First-principles data

C11H10N2O (Cc) by r2SCAN+rVV10 => bulk over shear modulus 2.01, longitudinal sound speed 3.89 km/s, transverse sound speed 2.13 km/s, mean sound speed 2.37 km/s, Debye temperature 345 K, minimum lattice thermal conductivity 1.1 W/(m K)
BiIrS2 (R-3m) by DFT-r2SCAN (remark: metallic, and in good metals electrons carry most of the heat) => bulk over shear modulus 3.69, longitudinal sound speed 3.89 km/s, transverse sound speed 1.74 km/s, mean sound speed 1.96 km/s, Debye temperature 208 K, minimum lattice thermal conductivity 0.52 W/(m K)
Sc6C2Sb3 (I4/mmm) by DFT-r2SCAN (remark: metallic, and in good metals electrons carry most of the heat) => bulk over shear modulus 1.65, longitudinal sound speed 5.63 km/s, transverse sound speed 3.26 km/s, mean sound speed 3.62 km/s, Debye temperature 391 K, minimum lattice thermal conductivity 0.89 W/(m K)
skutterudite iron triantimonide by DFT-r2SCAN (remark: metallic, and in good metals electrons carry most of the heat) => bulk over shear modulus 1.41, longitudinal sound speed 4.41 km/s, transverse sound speed 2.66 km/s, mean sound speed 2.94 km/s, Debye temperature 302 K, minimum lattice thermal conductivity 0.64 W/(m K); vs lab value: FeSb3 (skutterudite, Im-3): mean speed of sound = 2.39 km/s (film, 295 K, 57Fe nuclear inelastic scattering), Debye temperature = 245 K (film, from elastic constants, nuclear inelastic scattering)
Ba4PbS5 (I4) by r2SCAN+rVV10 => bulk over shear modulus 1.83, longitudinal sound speed 4.03 km/s, transverse sound speed 2.27 km/s, mean sound speed 2.52 km/s, Debye temperature 238 K, minimum lattice thermal conductivity 0.48 W/(m K)
Ba2Pt6SiAs (R-3m) by DFT-r2SCAN (remark: metallic, and in good metals electrons carry most of the heat) => bulk over shear modulus 3.69, longitudinal sound speed 3.71 km/s, transverse sound speed 1.66 km/s, mean sound speed 1.87 km/s, Debye temperature 201 K, minimum lattice thermal conductivity 0.51 W/(m K)
Cr3Ti4(PO4)6 (P-1) by r2SCAN+U => bulk over shear modulus 2.17, longitudinal sound speed 7.50 km/s, transverse sound speed 4.01 km/s, mean sound speed 4.48 km/s, Debye temperature 589 K, minimum lattice thermal conductivity 1.7 W/(m K)
NaSc(SO4)2 (C2/m) by DFT-r2SCAN => bulk over shear modulus 1.33, longitudinal sound speed 5.12 km/s, transverse sound speed 3.14 km/s, mean sound speed 3.46 km/s, Debye temperature 438 K, minimum lattice thermal conductivity 1.1 W/(m K)